Calculated properties

With PBEsol, we obtain for GaBN2 [P3m1, no. 156] a wavenumber of the lowest-lying optical phonon at the Brillouin zone centre (negative if imaginary) of 259.4 cm^-1, a direction-averaged optical dielectric constant of 5.460, a n_avg (long-wavelength limit, mean over directions) of 2.337 and a Δn (n_e − n_o) of 0.085.

With EAM (force field), we obtain for B2 AuMg (+3.6% uniaxial deformation along [001]) a wavenumber of the lowest-lying optical phonon at the Brillouin zone centre (negative if imaginary) of 250.4 cm^-1.

Calculations on GaAl2As3 (gallium aluminum arsenide) [I-4m2, no. 119] with PBEsol yield a wavenumber of the lowest-lying optical phonon at the Brillouin zone centre (negative if imaginary) of 77.86 cm^-1.

With PBEsol, we obtain for CaCuSe2 (calcium copper selenide) [P4/mmm, no. 123] a wavenumber of the lowest-lying optical phonon at the Brillouin zone centre (negative if imaginary) of -44.96 cm^-1.

With PBEsol, we obtain for NaKHgTe2 (sodium potassium mercury telluride) [P-4m2, no. 115] a wavenumber of the lowest-lying optical phonon at the Brillouin zone centre (negative if imaginary) of 13.60 cm^-1.

Calculations on In2GaP3 (indium gallium phosphide) [Imm2, no. 44] (under uniaxial strain of +1.6% in the [010] direction, other dimensions fixed) with PBEsol yield a wavenumber of the lowest-lying optical phonon at the Brillouin zone centre (negative if imaginary) of 66.82 cm^-1.

With SevenNet-0 (machine-learned potential), we obtain for Ge2OF5 [C2/m, no. 12] a wavenumber of the lowest-lying optical phonon at the Brillouin zone centre (negative if imaginary) of -70.98 cm^-1.

With PET-MAD-S 1.6 (machine-learned potential), we obtain for ordered Nb0.5Ta0.5O2 [Pmn21, no. 31] a wavenumber of the lowest-lying optical phonon at the Brillouin zone centre (negative if imaginary) of 81.25 cm^-1.

With PBEsol, we obtain for 4H-SiC [P63mc] (-1% uniaxial strain along [0001]) a wavenumber of the lowest-lying optical phonon at the Brillouin zone centre (negative if imaginary) of 188.7 cm^-1 and a direction-averaged optical dielectric constant of 7.131. In the lab, unstrained SiC (4-layer polytype, P63mc) shows an electronic permittivity of 6.78 (along c, fit to measured refractive indices).

With PET-OMAD-S (machine-learned potential), we obtain for anti-CdI2-type dititanium oxide [P-3m1, no. 164] (biaxially strained by -4.5% in the (0001) plane, cell otherwise fixed) a wavenumber of the lowest-lying optical phonon at the Brillouin zone centre (negative if imaginary) of 204.9 cm^-1.

With PET-MAD-S 1.6 (machine-learned potential), we obtain for ordered AlAs0.75Sb0.25 [Pmm2, no. 25] ((100) biaxial strain, ε = -0.8%) a wavenumber of the lowest-lying optical phonon at the Brillouin zone centre (negative if imaginary) of 69.47 cm^-1.

With PET-OMat-S (machine-learned potential), we obtain for TiWTe8 (titanium tungsten telluride) [P422, no. 89] a wavenumber of the lowest-lying optical phonon at the Brillouin zone centre (negative if imaginary) of 64.36 cm^-1.

With MACE-MPA-0 (machine-learned potential), we obtain for Pb2SbTaO6 [P4/mmm, no. 123] a wavenumber of the lowest-lying optical phonon at the Brillouin zone centre (negative if imaginary) of -173.6 cm^-1.

Calculations on Ga3AlAs4 [Amm2] (at 2 GPa) with PET-OMat-S (machine-learned potential) yield a wavenumber of the lowest-lying optical phonon at the Brillouin zone centre (negative if imaginary) of 52.81 cm^-1.

With MACE-MPA-0 (machine-learned potential), we obtain for Li2LaNdO4 (lithium lanthanum neodymium oxide) [I-4m2, no. 119] a wavenumber of the lowest-lying optical phonon at the Brillouin zone centre (negative if imaginary) of -208.7 cm^-1.

With PBEsol, we obtain for InGaSb2 [P3m1] a wavenumber of the lowest-lying optical phonon at the Brillouin zone centre (negative if imaginary) of 32.04 cm^-1.

With PBE, we obtain for GaAlN2 [P3m1] a wavenumber of the lowest-lying optical phonon at the Brillouin zone centre (negative if imaginary) of 180.0 cm^-1.

Calculations on In3Ga2AlSb6 (indium gallium aluminum antimonide) [P3m1, no. 156] with PET-OMat-S (machine-learned potential) yield a wavenumber of the lowest-lying optical phonon at the Brillouin zone centre (negative if imaginary) of 23.18 cm^-1.

Calculations on Ni3SSe2 [Cmcm, no. 63] with MACE-MPA-0 (machine-learned potential) yield a wavenumber of the lowest-lying optical phonon at the Brillouin zone centre (negative if imaginary) of -56.45 cm^-1.

With SevenNet-0+D3(BJ) (machine-learned potential), we obtain for Rb2PdF6 [Fm-3m] a wavenumber of the lowest-lying optical phonon at the Brillouin zone centre (negative if imaginary) of 64.29 cm^-1.

Calculations on ordered Ta1.5Nb0.5Se5 [Pmm2, no. 25] with SevenNet-0 (machine-learned potential) yield a wavenumber of the lowest-lying optical phonon at the Brillouin zone centre (negative if imaginary) of -28.74 cm^-1.

Calculations on the Ti-Nb-Mo compound TiNbMo2 [C2/m, no. 12] (+3% shear deformation between [001] and [010]) with PET-OMat-S (machine-learned potential) yield a wavenumber of the lowest-lying optical phonon at the Brillouin zone centre (negative if imaginary) of 151.0 cm^-1.

Calculations on indium(I) oxide (In2O) [Pn-3m, no. 224] with PBE+SOC yield a wavenumber of the lowest-lying optical phonon at the Brillouin zone centre (negative if imaginary) of -85.77 cm^-1.

Calculations on YSc2Al2N5 (yttrium scandium aluminum nitride) [Imm2, no. 44] with PET-MAD-S 1.6+D3(BJ) (machine-learned potential) yield a wavenumber of the lowest-lying optical phonon at the Brillouin zone centre (negative if imaginary) of -189.2 cm^-1.

With GFN1-xTB (tight binding), we obtain for ordered ZrS0.5Se1.5 [P3m1, no. 156] (remark: doubtful: it relaxed to a cell whose proportions differ from the given one's by over 8%) a wavenumber of the lowest-lying optical phonon at the Brillouin zone centre (negative if imaginary) of 19.62 cm^-1.

With r2SCAN, we obtain for InAlSb2 [P-4m2] (at 2 GPa) a wavenumber of the lowest-lying optical phonon at the Brillouin zone centre (negative if imaginary) of 49.49 cm^-1.

With SevenNet-l3i5 (machine-learned potential), we obtain for Tl6ClBr5 [C2/m] a wavenumber of the lowest-lying optical phonon at the Brillouin zone centre (negative if imaginary) of -33.25 cm^-1.

Calculations on alpha-quartz germanium oxide [P3221, no. 154] (-0.75% uniaxial deformation along [1-100]) with PBEsol yield a wavenumber of the lowest-lying optical phonon at the Brillouin zone centre (negative if imaginary) of 117.6 cm^-1, a direction-averaged optical dielectric constant of 3.184 and a n_avg (long-wavelength limit, mean over directions) of 1.784. Experimentally, unstrained GeO2 (P42/mnm) has an electronic permittivity of 4.1 (in the basal plane). Experimentally, unstrained GeO2 (quartz, P3121) has a refractive index of 1.735.

Calculations on BAl3N4 [Pmm2, no. 25] with r2SCAN yield a wavenumber of the lowest-lying optical phonon at the Brillouin zone centre (negative if imaginary) of 208.3 cm^-1.

With PBE+D3(BJ), we obtain for ordered In0.75Ga0.25Se0.75S0.25 [P3m1, no. 156] (biaxially strained by -4.5% in the (0001) plane, cell otherwise fixed) a wavenumber of the lowest-lying optical phonon at the Brillouin zone centre (negative if imaginary) of 22.51 cm^-1.

With PBEsol, we obtain for ferric borate (FeBO3) [R-3c, no. 167] (fixed ScBO3 cell) a wavenumber of the lowest-lying optical phonon at the Brillouin zone centre (negative if imaginary) of -50.80 cm^-1.

Calculations on ordered HgS0.5Te0.5 [P3m1, no. 156] with PBE+D3(BJ) yield a wavenumber of the lowest-lying optical phonon at the Brillouin zone centre (negative if imaginary) of 10.44 cm^-1.